Calculated properties

When a sheet of MoSeTe (P3m1) (2 layers) is calculated with optB88-vdW (remark: doubtful), the ionization energy is 5.71 eV.

We ran DFT (PBE) on a (10-10) film of ZnO (about 11 Å thick, with Mn for the outermost Zn) and found that its magnetic moment is 0.62 μB per atom.

When BaSrZrMnO₆ (Pmmm) is calculated with r2SCAN meta-GGA (remark: not the ground state; doubtful: it includes the strain energy of another functional's geometry), the formation energy is -3.05 eV per atom.

We ran DFT (PBE) on a neutral Ca vacancy in sphene (CaTiSiO₅) (C2/c) (32-atom cell, from the pure elements) (remark: doubtful: it includes the strain energy of another functional's geometry) and found that its formation energy is 9.65 eV.

When a B dopant on a C site in Na₂PdC₂ (P3̄m1) (1 in 12) is calculated with PBE0 (remark: doubtful), the calculated widest gap near the Fermi level is 0.832 eV, the net spin moment of the cell is 1 μB and the largest spin moment on one atom is 0.267 μB. As measured, undoped Na2PdC2 (P-3m1) has a smallest direct gap of 2.09 eV (powder, diffuse reflectance).

When Co₂HfSi₂ (I4/mmm) is calculated with DFT (PBEsol), the volume is 13.0 Å³ per atom.

We ran DFT (PBEsol) on a (110) slab of CoCuAl (F4̄3m) (5.9 Å film) (remark: doubtful) and found that its density of states within about 0.2 eV of the Fermi level is 0.908 states/eV per atom, its spin polarisation near the Fermi level is -40.40 % and its largest spin moment on one atom is 1.397 μB.

We ran DFT-LDA on neutral As on the Cd site in CdAs₂ (I4₁22) (24-atom cell) and found that its calculated gap between filled and empty levels is 0.000 eV.

When LaLuTaAsO8 (Cm) is calculated with r2SCAN meta-GGA (remark: doubtful: it includes the strain energy of another functional's geometry), the formation energy is -2.94 eV per atom.

When a Zn dopant on an In site (site 2 of 4) in In₄TeSe₂S (P3m1) (1 in 16) is calculated with PET-MAD-S 1.6+D3(BJ) (machine-learned potential), the substitution energy is 0.47 eV.

When Cu2CdSnTe4 (I-42m) is calculated with r2SCAN meta-GGA, the lattice constant a is 6.255 Å and the lattice constant c is 12.38 Å. In experiments on Cu2CdSnTe4 (I-42m), a = 6.198, c = 12.256 Å (powder).

When a sheet of hexagonal graphite (C) (3 layers) is calculated with r²SCAN+rVV10, the calculated band gap is 0.00 eV. As measured, C (P63/mmc) has a band gap of 0.0 eV (film, 1 layer, electrical transport in field-effect transistors).

When a Zn dopant on an Al site in calcite-type AlBO₃ (R3̄c) (1 in 8) is calculated with r²SCAN+rVV10, the net spin moment of the cell is 1 μB and the largest spin moment on one atom is 0.099 μB.

We ran DFT (PBEsol) on a neutral O vacancy (site 2 of 2) in h-WO₃ (P6/mmm) (24-atom cell) and found that its mean outward shift of the defect site's first shell of neighbours is 0.111 Å and its largest shift of a host atom is 0.111 Å.

We ran LAK on Sr₂PbSnO₆ (C2/m) (remark: doubtful: it includes the strain energy of another functional's geometry) and found that its formation energy is -2.25 eV per atom.

We ran DFT-LDA on a (112̄0) slab of BaAgAs (P6₃/mmc) (4.5 Å film) and found that its calculated smallest direct gap is 0.737 eV.

We ran optB86b-vdW on neutral Mo on the Ta site (next to 2 Mo and 6 Ta) in TaMo (R3̄m) (32-atom cell, Ta-rich) (remark: doubtful: it includes the strain energy of another functional's geometry) and found that its formation energy is -0.15 eV.

When CaV₂O₆ (C2/m) is calculated with DFT (PBEsol), the calculated smallest direct gap is 2.809 eV.

We ran DFT (PBEsol) on the (111) surface of ThTl3 (Pm-3m) (5.5 Å film) and found that its density of states within about 0.2 eV of the Fermi level is 1.025 states/eV per atom.

We ran PBE+D3(BJ) on neutral Sc on the Se site in Sc₃NSe₃ (P6̄2m) (28-atom cell, from the pure elements) and found that its formation energy is 1.44 eV.

We ran DFT (PBE) on a (112̄0) slab of Pb₃Sn₂S₄Se (R3m) (8.5 Å film) and found that its electron affinity is 3.34 eV.

When Sn₂GeSi (R3m) is calculated with DFT (PBE), the lattice constant a is 4.313 Å and the lattice constant c is 21.65 Å.

We ran DFT (PBEsol) on a (010) slab of NbWMo (Fmm2) (11.3 Å film) and found that its work function is 4.66 eV.

We ran DFT (PBEsol) on a neutral Fe vacancy in FeCoB2 (Pmn21) (32-atom cell, from the pure elements) and found that its formation energy is 1.85 eV.